DFT results

monoclinic ZrO2 (P21/c), +0.75% biaxial strain in the (001) plane
functional: PBE
a: 5.215 Å
lattice parameter b: 5.267 Å
cell parameter along the c axis: 5.333 Å
theoretical density: 5.674 g/cm3
average nearest-neighbour interatomic distance: 2.100 Å
minimum first-shell distance around O: 2.065 Å
lab value: ZrO2 (P21/c): a = 5.148, b = 5.203, c = 5.316 Å (on the paper's own axes); unstrained ZrO2 (baddeleyite, P21/c): density = 5.82 g/cm³ (mineral)

GeSi5 (P3m1)
functional: r2SCAN
a: 3.871 Å
cell parameter along the c axis: 9.479 Å
theoretical density: 2.877 g/cm3
average nearest-neighbour interatomic distance: 2.360 Å

TiRuO4 (P-421m), +1% uniaxial strain along [001]
functional: PBE
a: 4.648 Å
cell parameter along the c axis: 5.937 Å
theoretical density: 5.513 g/cm3
average nearest-neighbour interatomic distance: 1.945 Å
minimum first-shell distance around Ti: 1.942 Å
longest Ti–neighbour distance in the first coordination sphere: 2.036 Å

Zn2Hg2Se3Te (Pm, no. 6), -2.4% uniaxial strain along [100]
functional: PBEsol
a: 6.838 Å
lattice parameter b: 4.241 Å
cell parameter along the c axis: 7.335 Å
theoretical density: 6.998 g/cm3
average nearest-neighbour interatomic distance: 2.532 Å
minimum first-shell distance around Te: 2.595 Å